compound, space group, system, method, remark, result, experimental value
VHI, P6₃/mmc, under an applied pressure of 4 GPa, GGA-PBE, -, D(E) averaged from about 0.2 eV below to about 0.2 eV above EF 1.129 states/eV per atom; degree of spin polarisation around EF 100 %; maximum spin magnetic moment on a single atom 2.431 Bohr magnetons, -
Ti₃W₃ZrHfSi₈, Pmm2, under biaxial strain of +1.2% in the (001) plane, GGA-PBE, -, longest center-to-vertex distance in the Zr coordination polyhedron 3.174 angstrom; εzz (z normal to the (001) plane) -1.382 %, -
Sn₆GeSi₉, R3m, "uniaxial ε_[112̄0] = -1.5%, ε⊥ = 0", GGA-PBEsol, -, "strain-induced change in total energy 1.484 meV/atom; σ (uniaxial, tension positive) -1.332 GPa", -
Co₃Ge₂Se₂, R3̄m, uniaxial strain ε = -1.2% along [0001], PET-OMat-S (machine-learned potential), -, "strain-induced change in total energy 0.773 meV/atom; σ (uniaxial, tension positive) -1.448 GPa", -
AgSbNb₂O₇, I4̄m2, under an applied pressure of 2.5 GPa, LDA, -, volume per atom 13.5 Å^3/atom, -
hexagonal ZnSe, -, under biaxial strain of +1% in the (0001) plane, HSE06@PBE, -, calculated direct band gap 2.119 eV, "unstrained ZnSe (wurtzite, P63mc): band gap = 2.8 eV (300 K, direct)"
CrN, P6̄m2, -, GGA-PBE, -, lowest optical phonon frequency at Γ (imaginary shown as negative) 560.6 cm^-1, -
VAuO₂, R3̄m, in the ferromagnetic phase, LDA (VWN), -, D(E) averaged from about 0.4 eV below to about 0.4 eV above EF 0.564 states/eV per atom; degree of spin polarisation around EF 38.61 %; maximum spin magnetic moment on a single atom 0.763 Bohr magnetons, -
Al₃PAs₂, P3m1, under biaxial strain of +0.5% in the (0001) plane, GGA-PBEsol, -, static dielectric constant ε0 11.2, -
AgGaOS, P3m1, -, GGA-PBE, -, calculated Eg 0.00 eV, -
YB2, P6/mmm, on the lattice of MgB2, GGA-PBE, -, product of resistivity and electron mean free path in the ab plane 7.190 10⁻¹⁶ Ω m²; ρ0 × λ (∥ c) 8.985 10⁻¹⁶ Ω m², -
InCuGdO₄, I4mm, under an applied pressure of 4 GPa, GGA-PBEsol, -, net magnetic moment μ 1.00 μB/atom, -
Ga₃InO₆, Cm, -, GW (G₀W₀@PBE), -, calculated direct band gap 3.623 eV, "In0.5Ga1.5O3 (alloy, monoclinic beta-Ga2O3 type (dominant), C2/m): band gap = 4.55 eV (film)"
Al₂Mg₂InScO₈, Pm, under an applied pressure of 3 GPa, GGA-PBE, doubtful, orientationally averaged effective hole mass (harmonic average) 3.586 mₑ, -
MoW₂O₉, Cmmm, under biaxial strain of +2.25% in the (001) plane, HSE06@PBE, -, calculated Eg 1.80 eV, -
AlInN₂, P3m1, uniaxial strain ε = +1.5% along [11̄00], PET-OMat-S (machine-learned potential), -, "strain-induced change in total energy 1.964 meV/atom; σ (uniaxial, tension positive) 3.167 GPa", -
cubic MoSrO₃, -, under an applied pressure of 2 GPa, GGA-PBEsol, -, length of lattice vector a 3.937 angstrom; ρ_calc 6.302 g/cm3; mean nearest-neighbor separation 2.131 angstrom; mean bond length between the Sr site and its 12 nearest neighbours 2.784 angstrom, "MoSrO3 (perovskite, Pm-3m) at ambient pressure: a = 3.975 Å, density = 6.12 g/cm³ (from unit-cell volume)"
chalcopyrite InAgSe₂, I4̄2d, under biaxial strain of +2% in the (001) plane, GGA-PBEsol, -, volume per atom 27.5 Å^3/atom, unstrained InAgSe2 (I-42d): volume = 27.00 Å³/atom (diffraction)
chalcopyrite CdSiAs2, I-42d, -, CHGNet 0.3.0 (machine-learned potential), -, volume per atom 24.8 Å^3/atom, -
LaTaTe, P4/nmm, -, GGA-PBE, -, length of lattice vector a 4.007 angstrom; unit cell dimension c 11.07 angstrom; ρ_calc 8.361 g/cm3; mean nearest-neighbor separation 3.054 angstrom; shortest center-to-vertex distance in the La coordination polyhedron 3.164 angstrom; longest center-to-vertex distance in the La coordination polyhedron 4.007 angstrom, -
InAlAg₂Te₄, I4̄, under biaxial strain of +1.6% in the (001) plane, PET-MAD-S 1.6 (machine-learned potential), -, strain-induced change in total energy 2.030 meV/atom; average of the two in-plane principal stresses (tension taken as positive) 0.625 GPa, -
NbTaCN, P3m1, -, PET-OMAD-S (machine-learned potential), -, E_form -0.85 eV per atom, -
Al₂IrCo, P4/mmm, lattice parameters set to CoAgAl₂ values, GGA-PBEsol, doubtful, average electron speed at the Fermi level 4.820 10⁵ m/s, -
In₃BiO₆, R3, -, LDA, -, C13 107.3 GPa; C33 170.7 GPa; C44 53.79 GPa; Poisson's ratio (Voigt–Reuss–Hill average) 0.342; polycrystalline longitudinal elastic wave velocity vl 5.297 km s⁻¹; transverse acoustic velocity vT in polycrystalline form 2.596 km s⁻¹, -
Na₆CTe, P6̄m2, -, PET-OMat-S (machine-learned potential), -, E_form 0.17 eV per atom, -
TiO₂, Fd3̄m, -, GGA-PBEsol, -, length of lattice vector a 8.344 angstrom; ρ_calc 1.826 g/cm3; mean nearest-neighbor separation 1.807 angstrom; shortest center-to-vertex distance in the O coordination polyhedron 1.807 angstrom; longest center-to-vertex distance in the O coordination polyhedron 1.807 angstrom, "TiO2 (rutile, P42/mnm): density = 4.23 g/cm³ (natural mineral)"
beta-ZnNi, Pm3̄m, -, LAK, -, E_form -0.18 eV per atom, -
AlAgO₂, R3m, under an applied pressure of 3 GPa, HSE06@PBE, -, calculated Eg 2.40 eV, "AlAgO2 (β, cristobalite type) at ambient pressure: band gap = 2.83 eV"
Zr₂Hf₃N₅, R3̄m, -, r²SCAN, -, length of lattice vector a 3.208 angstrom; unit cell dimension c 39.49 angstrom; ρ_calc 11.15 g/cm3; mean nearest-neighbor separation 2.247 angstrom; shortest center-to-vertex distance in the Zr coordination polyhedron 2.313 angstrom; longest center-to-vertex distance in the Zr coordination polyhedron 2.323 angstrom, -
CuPtV₂Sc₂, P4/mmm, -, vdW-DF-cx, -, D(E) averaged from about 0.2 eV below to about 0.2 eV above EF 0.940 states/eV per atom, -
SnHfTe₃S, Pm, [010]–[100] shear strain: +3%, PBE+D3(BJ), doubtful, D(E) averaged from about 0.2 eV below to about 0.2 eV above EF 0.267 states/eV per atom, -
Cd2MnZnTe4, Cm, +1% uniaxial strain along [100], GGA-PBE, -, "maximum spin magnetic moment on a single atom 4.786 Bohr magnetons; strain-induced change in total energy 0.515 meV/atom; σ (uniaxial, tension positive) 0.486 GPa", -